First-principles data

[PBE0@PBE] LiTl₂InF₆ [Fm3̄m], under uniaxial strain of +2% in the [001] direction: computed direct gap Eg,dir = 5.990 eV
[vdW-DF] Li₂RhAl [F4̄3m], under uniaxial strain of +3.6% in the [110] direction: density of states within about 0.2 eV of the Fermi energy = 0.354 states/eV per atom, Fermi velocity averaged over the Fermi surface = 7.253 10⁵ m/s, tension-positive uniaxial stress = 3.487 GPa
[r2SCAN] L12 Fe₃Ni [Pm3̄m]: density of states within about 0.2 eV of the Fermi energy = 1.003 states/eV per atom, Fermi velocity averaged over the Fermi surface = 3.161 10⁵ m/s, spin polarization around the Fermi energy = -75.28 %, maximum atom-resolved spin moment = 2.880 Bohr magnetons
[PET-OMAD-S (machine-learned potential)] Ge3C [P-4m2]: E_form = 0.45 eV per atom
[vdW-DF2] WRuO₄ [P6̄m2]: magnetic moment per atom = 0.06 μ_B/atom
[PW91] LiHS [Ama2], +6.75% [001]/[010] shear strain: direction-averaged optical dielectric constant = 3.200, directionally averaged long-wavelength refractive index = 1.789
[LDA] SnReSTe₃ [P3m1], external pressure of 2 GPa: density of states within about 0.2 eV of the Fermi energy = 0.588 states/eV per atom
[PBE] ordered TiSi₀.₅Ge₀.₅ [Pmmm]: density of states within about 0.2 eV of the Fermi energy = 0.583 states/eV per atom
[PBE] Ba₂ZrMnO₆ [P4/mmm]: V/N = 13.9 Å³ per atom
[PBEsol] In₂GaAlN₄ [P2₁], +4.5% [100]/[010] shear strain: minimum optical phonon frequency ω_min at the Γ point (imaginary modes negative) = 97.41 cm^-1
[PBE+D3(BJ)] tetradymite-type Sb₂SeTe₂, biaxially strained by +0.75% in the (0001) plane: V/N = 29.9 Å³ per atom [expt.: unstrained Sb2SeTe2 (R-3m): volume 30.32 Å³/atom (302 K, diffraction)]
[PBE] KO₃Br [R3m], under uniaxial strain of +1.6% in the [11̄00] direction: V/N = 18.7 Å³ per atom [expt.: unstrained KO3Br (R3m): volume 16.95 Å³/atom (diffraction)]